Compound; Space group; System; Method; Result; lab value
wurtzite MgSe; P63mc; +1.5% uniaxial strain along [1-100]; DFT-r2SCAN; lowest zone-center optical phonon frequency (negative if imaginary) 60.60 cm-1; -
Al2Ru; Fddd, no. 70; uniaxial strain ∥ [010]: -1.5%; mBEEF; cell volume per atom 13 A^3/atom; -
Te; Pm-3m, no. 221; under 3 GPa; DFT-r2SCAN; cell volume per atom 31 A^3/atom; Te (P3121) at ambient pressure: volume 34.00 Å³/atom (diffraction)
half-Heusler TiPtGe; F-43m; +3% biaxial strain in the (110) plane, other dimensions held; DFT-PBEsol; static εr 26; -